revM11 run on wurtzite BN, +1% (11-20) biaxial strain finished: calculated Eg (direct) = 15.37 eV [experimental value: BN (hexagonal (layered), P63/mmc): smallest direct gap 6.42 eV (film, 300 K, photocurrent excitation spectroscopy)]